Simulation summary

When elemental sulfur (S) (#63) is calculated with HSE06+D3, the computed energy gap is 2.05 eV. Experimentally, S (Fddd) has a band gap of 2.6 eV (300 K).
We ran PBEsol on GaNi2Y2 (#71) (biaxial ε_∥ = +0.75%, (001) plane) and found that its electronic density of states near the Fermi level (within about 0.2 eV) is 0.696 states/eV per atom, its elastic strain energy is 0.994 meV per atom and its average in-plane normal stress (+ tensile, − compressive) is 1.176 GPa.
We ran r²SCAN+D3(BJ) on Mg7ZnO8 (Cmmm) (remark: doubtful: it includes the strain energy of another functional's geometry) and found that its ΔE_f is -2.92 eV atom⁻¹.
When Zn2HgCdSe4 (#111) (in the CdHgZn2S4 lattice) is calculated with DD-RSH-CAM, the computed energy gap is 2.07 eV.
When Sn2S2SeTe (#156) (ε_[1-100] = -1%, uniaxial) is calculated with r²SCAN+D3(BJ), the unit-cell parameter a is 3.777 Å, the lattice constant c is 12.47 Å, the theoretical density is 5.440 g/cc, the average nearest-neighbor distance is 2.663 Å, the shortest Sn nearest-neighbour distance is 2.597 Å and the first-shell Sn bond distance (max.) is 2.895 Å.
When SnCd2MgO4 (#160) is calculated with r2SCAN, the electronic density of states near the Fermi level (within about 0.2 eV) is 0.081 states/eV per atom.
When half-Heusler PtHfGe is calculated with LDA, the electron effective mass m* is 1.04 mₑ.
We ran r2SCAN on Au4Rb6BrCl (#139) (in the Cs6Au4BrCl lattice) and found that its lowest zone-centre optic mode frequency (negative when imaginary) is 19.76 cm⁻¹, its mean electronic dielectric constant ε_∞ is 3.808 and its static refractive index n(0) averaged over directions is 1.952.
We ran PBEsol on Zn6CuFe (#123) (remark: not the ground state) and found that its computed energy gap is 0.00 eV.
We ran r²SCAN+rVV10 on PbAs2S4 (R-3m) and found that its mean atomic volume is 21.8 Å³ per atom. In the lab, PbAs2S4 (Pnma) shows a volume of 23.16 Å³/atom (diffraction).
We ran PET-MAD-S 1.6 (machine-learned potential) on TaNbCuAl3 (R3m) (+2% uniaxial strain along [1-100]) and found that its elastic strain energy is 4.791 meV per atom and its uniaxial stress (tension positive) is 4.984 GPa.
When TlAlS2 (I4/mcm) is calculated with SG4, the ΔE_f is -0.74 eV atom⁻¹.